Simulation summary

Crystal, Space group, System, Functional, Remark, Average volume per atom [Å³ per atom], experiment
CrB3, R-3m, -, LDA, -, 7.6, -
HfNbNiSi3, Amm2, -, GGA-PBEsol, -, 15.0, -
Al5C3N, P63mc, +1.5% biaxial strain in the (10-10) plane, r²SCAN, -, 11.5, unstrained Al5C3N (P63mc): volume 11.22 Å³/atom (diffraction)
Hf2NbSb, P4/mmm, -, rVV10, -, 21.3, -
BiCuSeTe, R-3m, -, r²SCAN, -, 27.6, -
VTiSiC3, P3m1, at a pressure of 3 GPa, GGA-PBEsol, -, 11.3, -
Sr3CuAg2As3, R32, -, PET-OMat-S (machine-learned potential), -, 24.9, -
La2BCl, R-3m, -, HSE03+SOC, -, 26.0, -
Pd2Au2Al, I4/mmm, -, BEEF-vdW, -, 16.4, -
ordered Cs0.75Rb0.25O, C2, -, MACE-MPA-0 (machine-learned potential), -, 27.4, -
Ga3NPSb, P3m1, -, PET-OMat-S (machine-learned potential), -, 20.3, -
V3PdCu, Fmm2, -, HSE06, -, 13.1, -
copper(II) selenide, C2/m, -, LDA, doubtful: it relaxed to a cell whose proportions differ from the given one's by over 8%, 15.7, CuSe (P63/mmc): volume 19.31 Å³/atom (diffraction)
V2IrC, R3m, +1% uniaxial strain along [11-20], GGA-PBEsol, -, 11.3, -
Mg2SnPbS2Se2, Cm, uniaxial [001] strain of -1%, GGA-PBEsol, -, 22.4, -
YCuZnAl2, I4mm, -, HSE12s, -, 18.0, -
bismuth oxytelluride, I4/mmm, -, HSE06, -, 20.1, -
Zr3CuZn2, P4mm, -, vdW-DF2, -, 19.7, -
PoTeSe4, C2, -, HSE06+D3(BJ), -, 26.9, -
ordered Ga0.5Al0.5N, R3m, uniaxial [11-20] strain of -1%, r²SCAN, -, 10.9, -
stannite silver zinc tin sulfide, -, +1% equibiaxial strain in (001), r²SCAN, -, 23.1, -
ordered Hf0.5Ti1.5P, I4mm, -, BLYP, -, 16.2, -
NaLi2AcP2, P-3m1, -1.5% biaxial strain in the (0001) plane, GGA-PBEsol, -, 19.3, -
Ti3Ir2PdAl3, P-62m, -, SevenNet-l3i5 (machine-learned potential), -, 15.3, -
ordered Rb0.5K0.5MgP, P4mm, -, GGA-PBEsol, -, 25.3, -
Al3PAs2, P63mc, uniaxial [1-100] strain of -2%, GGA-PBEsol, -, 21.9, -
NbMoCuAl3, R3m, -, r²SCAN, -, 14.5, -
A15 V3Pt, Pm-3n, +1.6% equibiaxial strain in (001), r²SCAN, -, 14.0, unstrained V3Pt (Pm-3n): volume 13.95 Å³/atom (diffraction)
ordered AgGaS1.5Se0.5, C2, -, GAM, -, 24.2, -
SrMg2PAs, P3m1, -, HSE06, -, 24.0, -
Sr4BaZn, P4/mmm, -, MACE-MPA-0 (machine-learned potential), -, 46.7, -
NbRhSi, F-43m, -, SevenNet-l3i5+D3(BJ) (machine-learned potential), -, 16.6, NbRhSi (Pnma): volume 14.48 Å³/atom (diffraction)